First-principles data

MACE-MPA-0 (machine-learned potential) run on SrPbTi2O6 in I4mm finished: lowest Γ-point phonon frequency excluding acoustic modes (imaginary reported as negative) = 39.20 cm^-1
r²SCAN run on Th2Ge in I4/mcm finished: lowest Γ-point phonon frequency excluding acoustic modes (imaginary reported as negative) = 50.13 cm^-1
PET-OMat-S+D3(BJ) (machine-learned potential) run on cubic SrTiO3 in Pm-3m finished: lowest Γ-point phonon frequency excluding acoustic modes (imaginary reported as negative) = -79.94 cm^-1
PET-MAD-S 1.6 (machine-learned potential) run on VMoGeSi3 in Amm2 finished: lowest Γ-point phonon frequency excluding acoustic modes (imaginary reported as negative) = 180.0 cm^-1
GGA-PBEsol run on Ge2ZrSnO6 in R3m, at 9 gigapascals finished: lowest Γ-point phonon frequency excluding acoustic modes (imaginary reported as negative) = -65.09 cm^-1, orientationally averaged electronic relative permittivity εr,∞ = 5.137, directionally averaged long-wavelength refractive index = 2.266, birefringence (ne − no) = -0.070
SevenNet-0 (machine-learned potential) run on ZrSnSe4 in I-4 finished: lowest Γ-point phonon frequency excluding acoustic modes (imaginary reported as negative) = 35.29 cm^-1
PBE+D3(BJ) run on rock-salt LiH, uniaxial strain ε = +3% along [110] finished: lowest Γ-point phonon frequency excluding acoustic modes (imaginary reported as negative) = 619.6 cm^-1
r²SCAN+rVV10 run on beta-FeSe in P4/nmm (remark: not the ground state; doubtful) finished: lowest Γ-point phonon frequency excluding acoustic modes (imaginary reported as negative) = 149.7 cm^-1
GGA-PBE run on Mg2CdZn3O6 in P3m1 finished: lowest Γ-point phonon frequency excluding acoustic modes (imaginary reported as negative) = 55.19 cm^-1
GGA-PBE run on willemite-II Si3N4, +3% (111) biaxial strain finished: lowest Γ-point phonon frequency excluding acoustic modes (imaginary reported as negative) = 275.1 cm^-1, orientationally averaged electronic relative permittivity εr,∞ = 4.838; vs observed: unstrained Si3N4 (P63/m): electronic permittivity = 4
revPBE run on wurtzite AlSb in P63mc finished: lowest Γ-point phonon frequency excluding acoustic modes (imaginary reported as negative) = 51.47 cm^-1
GGA-PBEsol run on PbZnS2 in R-3m finished: lowest Γ-point phonon frequency excluding acoustic modes (imaginary reported as negative) = 31.81 cm^-1
GGA-PBEsol run on fluorite-type CoSi2 in Fm-3m finished: lowest Γ-point phonon frequency excluding acoustic modes (imaginary reported as negative) = 341.4 cm^-1
DFT-LDA run on Si4GeSn3 in Cm finished: lowest Γ-point phonon frequency excluding acoustic modes (imaginary reported as negative) = 33.49 cm^-1
MACE-MPA-0 (machine-learned potential) run on Li6CaCl8 in Fm-3m finished: lowest Γ-point phonon frequency excluding acoustic modes (imaginary reported as negative) = 79.13 cm^-1
PBE+D3(BJ) run on TlGaSSe in P-6m2 finished: lowest Γ-point phonon frequency excluding acoustic modes (imaginary reported as negative) = 18.13 cm^-1